Simulation summary

MgCdPbZnSe4 in I-4, +2% uniaxial strain along [110]; PBEsol+D3; theoretical minimum vertical band gap: 2.011 eV
B2NP in P-4m2; DD-RSH-CAM; theoretical minimum vertical band gap: 2.252 eV
RbHS (rubidium hydrogen sulfide) in P2_1/m, lattice fixed to that of CsHS; r2SCAN meta-GGA; theoretical minimum vertical band gap: 3.336 eV
NaCuS in P6_3/mmc; HSE03; theoretical minimum vertical band gap: 1.268 eV; directionally averaged hole effective mass (harmonic mean): 0.335 m₀; Voigt–Reuss–Hill shear modulus: 25.67 GPa; Young's modulus (Voigt–Reuss–Hill average): 65.33 GPa; elastic modulus C11: 133.6 GPa; elastic modulus C12: 61.06 GPa
Rb2Li2CaZnSe4 in C222; DFT (PBEsol); theoretical minimum vertical band gap: 2.314 eV
AsPTe3 in Cm; M05-2X; theoretical minimum vertical band gap: 2.548 eV
ordered Mg0.25Zn0.75Te in Pm; HSE06 hybrid DFT; theoretical minimum vertical band gap: 2.214 eV [measured: Mg0.25Zn0.75Te (alloy, F-43m): band gap = 2.4 eV (UV-vis-NIR transmittance)]
CdPbSTe in Pmm2; HSE06 hybrid DFT; theoretical minimum vertical band gap: 0.724 eV; Voigt–Reuss–Hill shear modulus: 15.28 GPa; Young's modulus (Voigt–Reuss–Hill average): 39.39 GPa; νH: 0.288; longitudinal acoustic velocity (polycrystalline average): 2.803 km/s; aggregate shear-wave velocity VS: 1.528 km/s
KAuTe2 in P4/mbm, lattice fixed to that of KAuSe2; TASK; theoretical minimum vertical band gap: 1.185 eV
Cs2KCo3Se6 in C2/m, under biaxial strain of +1.2% in the (100) plane; evGW0@r2SCAN; theoretical minimum vertical band gap: 1.780 eV
Ca2LaNbO6 in R3, -2% biaxial strain in the (0001) plane; HSE06 hybrid DFT; theoretical minimum vertical band gap: 5.414 eV
InGaSc2N4 in R3m, lattice fixed to that of InGaAl2N4; MS0; theoretical minimum vertical band gap: 1.934 eV